{"formula": "Sc2PCl3", "sg": "P4/mmm, no. 123", "case": "+3% uniaxial strain parallel to [110]", "xc": "revPBE", "mean atomic volume [Å³/atom]": 24.1}
{"formula": "BaPd2Sb2", "sg": "P4/mmm, no. 123", "xc": "PET-OMat-S (machine-learned potential)", "Voigt–Reuss–Hill shear modulus [GPa]": 24.90, "VRH Young's modulus [GPa]": 65.09, "second-order elastic constant C11 [GPa]": 107.4, "second-order elastic constant C12 [GPa]": 36.95, "second-order elastic constant C13 [GPa]": 37.88, "second-order elastic constant C33 [GPa]": 74.03}
{"formula": "ordered Hf0.5Zr0.5N", "sg": "P-6m2, no. 187", "xc": "PBEsol", "remark": "without LO-TO splitting", "ω_max(Γ) [cm^-1]": 656}
{"formula": "CdHgPBr", "sg": "Pmm2, no. 25", "case": "under 4 GPa pressure", "xc": "PBEsol", "remark": "doubtful", "reciprocal of the direction-averaged inverse hole effective mass [mₑ]": 0.424}
{"formula": "trigonal potassium hexafluorogermanate", "case": "-1.5% uniaxial strain parallel to [0001]", "xc": "PBEsol", "remark": "without LO-TO splitting", "ω_max(Γ) [cm^-1]": 584, "experiment": "unstrained K2GeF6 (P-3m1): highest zone-centre phonon 630 cm⁻¹ (powder, Raman)"}
{"formula": "Li4CaMgSn2", "sg": "R-3m", "xc": "MACE-MPA-0 (machine-learned potential)", "mean atomic volume [Å³/atom]": 20.0}
{"formula": "wurtzite AlP", "sg": "P63mc", "xc": "GFN1-xTB (tight binding)", "mean atomic volume [Å³/atom]": 21.5}
{"formula": "WSSe", "case": "freestanding sheet", "xc": "HSEsol", "calculated electronic band gap [eV]": 2.14}
{"formula": "NbWTi2O8", "sg": "Pm, no. 6", "xc": "PET-OMat-S (machine-learned potential)", "mean atomic volume [Å³/atom]": 11.5}
{"formula": "Li2SrTaNbO7", "sg": "I4mm, no. 107", "case": "-3% uniaxial strain parallel to [001]", "xc": "HSE06@PBE", "calculated electronic band gap [eV]": 3.58}
{"formula": "BiSbSe3", "case": "freestanding sheet, under an in-plane biaxial strain of +4%", "xc": "HSE06", "remark": "doubtful", "E_vac − E_CBM [eV]": 5.39}
{"formula": "LaYNb2O8", "sg": "C2", "xc": "HSE06@PBE", "calculated electronic band gap [eV]": 5.72}
{"formula": "ordered Hf0.25Zr0.75C", "sg": "P4/mmm, no. 123", "case": "under biaxial strain of +1% in the (001) plane, other dimensions fixed", "xc": "PET-MAD-S 1.6 (machine-learned potential)", "strain energy [meV atom⁻¹]": 4.234, "mean in-plane normal stress in the tension-positive convention [GPa]": 5.111}
{"formula": "MgAg2SiTe4", "sg": "Fmm2", "xc": "PBEsol", "mean atomic volume [Å³/atom]": 30.4}
{"formula": "Fe2CoPtNi4", "sg": "Pmmm, no. 47", "case": "shear strain of +2.25% between the [100] and [010] directions", "xc": "LAK", "DOS near E_F (about ±0.2 eV) [states/eV per atom]": 0.325, "DOS spin polarization near E_F [%]": -25.23, "maximum local spin moment [Bohr magnetons]": 3.211}
{"formula": "TaMo3C4", "sg": "Cmmm, no. 65", "xc": "TPSS", "DOS near E_F (about ±0.2 eV) [states/eV per atom]": 0.549}